Computed values

formula; symmetry; system; functional; result; measured
Sr5Nb4O15; P-3m1; -; HSE06; volume 13.3 Å³ per atom; Sr5Nb4O15 (P-3c1): volume 13.30 Å³/atom (293 K, diffraction)
monoclinic Ga7AlP8; Cm, monoclinic; neutral phosphorus-site vacancy (V_P) (site 1 of 8), 32-atom cell; r2SCAN; calculated gap between filled and empty levels 0.000 eV; -
monoclinic Zr2CoGe2; C2/m, monoclinic; hafnium-for-zirconium substitution (Hf_Zr) (15-fold site), 25% Hf; HSE06; density of states within about 0.4 eV of the Fermi level 0.438 states/eV per atom; -
orthorhombic Si2CSn; Fmm2, orthorhombic; (100) face, 9.2 Å film; LDA; ionization potential 5.10 eV; -